DFT results

[a learned potential, harmonic, on a structure that the potential relaxed and DFT didn't] orthorhombic Ni3Ge2 [Pnma, #62]: lowest zone-center optical phonon frequency (MLIP, imaginary shown as negative) = 69 1/cm, highest Γ-point phonon frequency without LO-TO splitting (machine-learning potential) = 350 1/cm, MLIP-predicted frequency of the softest cell-doubling mode (negative for an unstable mode) = 48 1/cm, MLIP minimum phonon frequency ω_min (negative if imaginary, otherwise 0) = 0 1/cm, maximum phonon frequency (machine-learning potential) = 350 1/cm, average phonon frequency from a machine-learning interatomic potential = 185 1/cm
[a learned potential, harmonic, on a structure that the potential relaxed and DFT didn't] hexagonal ZrI2 (zirconium diiodide) [P6_3/mmc, #194]: lowest zone-center optical phonon frequency (MLIP, imaginary shown as negative) = 18 1/cm, highest Γ-point phonon frequency without LO-TO splitting (machine-learning potential) = 242 1/cm, MLIP-predicted frequency of the softest cell-doubling mode (negative for an unstable mode) = 12 1/cm, MLIP minimum phonon frequency ω_min (negative if imaginary, otherwise 0) = 0 1/cm, maximum phonon frequency (machine-learning potential) = 242 1/cm, average phonon frequency from a machine-learning interatomic potential = 135 1/cm
[a learned potential, harmonic, on a structure that the potential relaxed and DFT didn't] trigonal Zr11Al7 [P-31m, #162]: lowest zone-center optical phonon frequency (MLIP, imaginary shown as negative) = 80 1/cm, highest Γ-point phonon frequency without LO-TO splitting (machine-learning potential) = 305 1/cm, MLIP-predicted frequency of the softest cell-doubling mode (negative for an unstable mode) = 52 1/cm, MLIP minimum phonon frequency ω_min (negative if imaginary, otherwise 0) = 0 1/cm, maximum phonon frequency (machine-learning potential) = 308 1/cm, average phonon frequency from a machine-learning interatomic potential = 191 1/cm
[a learned potential, harmonic, on a structure that the potential relaxed and DFT didn't] orthorhombic CaSO4 (calcium sulphate) [Pnma, #62]: lowest zone-center optical phonon frequency (MLIP, imaginary shown as negative) = 1 1/cm, highest Γ-point phonon frequency without LO-TO splitting (machine-learning potential) = 1259 1/cm, MLIP-predicted frequency of the softest cell-doubling mode (negative for an unstable mode) = -77 1/cm, MLIP minimum phonon frequency ω_min (negative if imaginary, otherwise 0) = -77 1/cm, maximum phonon frequency (machine-learning potential) = 1268 1/cm [experiment: CaSO4 (Cmcm): highest zone-centre phonon = 1160 cm⁻¹ (Raman)]
[a learned potential, harmonic, on a structure that the potential relaxed and DFT didn't] cubic LiAuGe2Cl6 [Pa-3, #205]: lowest zone-center optical phonon frequency (MLIP, imaginary shown as negative) = 24 1/cm, highest Γ-point phonon frequency without LO-TO splitting (machine-learning potential) = 404 1/cm, MLIP-predicted frequency of the softest cell-doubling mode (negative for an unstable mode) = 24 1/cm, MLIP minimum phonon frequency ω_min (negative if imaginary, otherwise 0) = 0 1/cm, maximum phonon frequency (machine-learning potential) = 407 1/cm, average phonon frequency from a machine-learning interatomic potential = 178 1/cm
[a learned potential, harmonic, on a structure that the potential relaxed and DFT didn't] hexagonal (SF3)(BF4) (trifluorosulfonium tetrafluoroborate) [P6_3mc, #186]: lowest zone-center optical phonon frequency (MLIP, imaginary shown as negative) = 14 1/cm, highest Γ-point phonon frequency without LO-TO splitting (machine-learning potential) = 1203 1/cm, MLIP-predicted frequency of the softest cell-doubling mode (negative for an unstable mode) = -3 1/cm, maximum phonon frequency (machine-learning potential) = 1211 1/cm
[a learned potential, harmonic, on a structure that the potential relaxed and DFT didn't] orthorhombic ScMo2C2H [Imm2, #44]: lowest zone-center optical phonon frequency (MLIP, imaginary shown as negative) = 195 1/cm, highest Γ-point phonon frequency without LO-TO splitting (machine-learning potential) = 1127 1/cm, MLIP-predicted frequency of the softest cell-doubling mode (negative for an unstable mode) = 71 1/cm, MLIP minimum phonon frequency ω_min (negative if imaginary, otherwise 0) = 0 1/cm, maximum phonon frequency (machine-learning potential) = 1133 1/cm, average phonon frequency from a machine-learning interatomic potential = 471 1/cm
[a learned potential, harmonic, on a structure that the potential relaxed and DFT didn't] CsW2(NO2)F14 [P-1]: lowest zone-center optical phonon frequency (MLIP, imaginary shown as negative) = 30 1/cm, highest Γ-point phonon frequency without LO-TO splitting (machine-learning potential) = 2452 1/cm, MLIP-predicted frequency of the softest cell-doubling mode (negative for an unstable mode) = 6 1/cm, MLIP minimum phonon frequency ω_min (negative if imaginary, otherwise 0) = 0 1/cm, maximum phonon frequency (machine-learning potential) = 2458 1/cm, average phonon frequency from a machine-learning interatomic potential = 363 1/cm
[a learned potential, harmonic, on a structure that the potential relaxed and DFT didn't] monoclinic K3CuIn4Se8 [P2_1, #4]: lowest zone-center optical phonon frequency (MLIP, imaginary shown as negative) = 35 1/cm, highest Γ-point phonon frequency without LO-TO splitting (machine-learning potential) = 256 1/cm, MLIP-predicted frequency of the softest cell-doubling mode (negative for an unstable mode) = 20 1/cm, MLIP minimum phonon frequency ω_min (negative if imaginary, otherwise 0) = 0 1/cm, maximum phonon frequency (machine-learning potential) = 258 1/cm, average phonon frequency from a machine-learning interatomic potential = 127 1/cm
[a learned potential, harmonic, on a structure that the potential relaxed and DFT didn't] La4Ni2TiSnO12 [P21/m]: lowest zone-center optical phonon frequency (MLIP, imaginary shown as negative) = -77 1/cm, highest Γ-point phonon frequency without LO-TO splitting (machine-learning potential) = 737 1/cm, MLIP-predicted frequency of the softest cell-doubling mode (negative for an unstable mode) = -75 1/cm, MLIP minimum phonon frequency ω_min (negative if imaginary, otherwise 0) = -77 1/cm, maximum phonon frequency (machine-learning potential) = 738 1/cm
[a learned potential, harmonic, on a structure that the potential relaxed and DFT didn't] orthorhombic Mg2GaBO5 [Imma, #74]: lowest zone-center optical phonon frequency (MLIP, imaginary shown as negative) = -187 1/cm, highest Γ-point phonon frequency without LO-TO splitting (machine-learning potential) = 1316 1/cm, MLIP-predicted frequency of the softest cell-doubling mode (negative for an unstable mode) = -179 1/cm, MLIP minimum phonon frequency ω_min (negative if imaginary, otherwise 0) = -187 1/cm, maximum phonon frequency (machine-learning potential) = 1389 1/cm
[a learned potential, harmonic, on a structure that the potential relaxed and DFT didn't] monoclinic CaCrP2O7 [C2, #5]: lowest zone-center optical phonon frequency (MLIP, imaginary shown as negative) = 101 1/cm, highest Γ-point phonon frequency without LO-TO splitting (machine-learning potential) = 1143 1/cm, MLIP-predicted frequency of the softest cell-doubling mode (negative for an unstable mode) = -77 1/cm, MLIP minimum phonon frequency ω_min (negative if imaginary, otherwise 0) = -77 1/cm, maximum phonon frequency (machine-learning potential) = 1231 1/cm
[a learned potential, harmonic, on a structure that the potential relaxed and DFT didn't] monoclinic Na5Mn2AlF12 [P2_1/c, #14]: lowest zone-center optical phonon frequency (MLIP, imaginary shown as negative) = 50 1/cm, highest Γ-point phonon frequency without LO-TO splitting (machine-learning potential) = 637 1/cm, MLIP-predicted frequency of the softest cell-doubling mode (negative for an unstable mode) = 48 1/cm, MLIP minimum phonon frequency ω_min (negative if imaginary, otherwise 0) = 0 1/cm, maximum phonon frequency (machine-learning potential) = 657 1/cm, average phonon frequency from a machine-learning interatomic potential = 261 1/cm
[a learned potential, harmonic, on a structure that the potential relaxed and DFT didn't] NaBiSiS4 [P4/nnc]: lowest zone-center optical phonon frequency (MLIP, imaginary shown as negative) = -4 1/cm, highest Γ-point phonon frequency without LO-TO splitting (machine-learning potential) = 550 1/cm, MLIP-predicted frequency of the softest cell-doubling mode (negative for an unstable mode) = 1 1/cm, maximum phonon frequency (machine-learning potential) = 550 1/cm
[a learned potential, harmonic, on a structure that the potential relaxed and DFT didn't] orthorhombic V2Mo3O14 [Pmn2_1, #31]: lowest zone-center optical phonon frequency (MLIP, imaginary shown as negative) = -27 1/cm, highest Γ-point phonon frequency without LO-TO splitting (machine-learning potential) = 991 1/cm, MLIP-predicted frequency of the softest cell-doubling mode (negative for an unstable mode) = -73 1/cm, MLIP minimum phonon frequency ω_min (negative if imaginary, otherwise 0) = -73 1/cm, maximum phonon frequency (machine-learning potential) = 1060 1/cm
[a learned potential, harmonic, on a structure that the potential relaxed and DFT didn't] hexagonal NaPd3Hg5 [P6/mmm, #191], element: Na: lowest zone-center optical phonon frequency (MLIP, imaginary shown as negative) = 33 1/cm, highest Γ-point phonon frequency without LO-TO splitting (machine-learning potential) = 233 1/cm, MLIP-predicted frequency of the softest cell-doubling mode (negative for an unstable mode) = 10 1/cm, MLIP minimum phonon frequency ω_min (negative if imaginary, otherwise 0) = 0 1/cm, maximum phonon frequency (machine-learning potential) = 233 1/cm, average phonon frequency from a machine-learning interatomic potential = 97 1/cm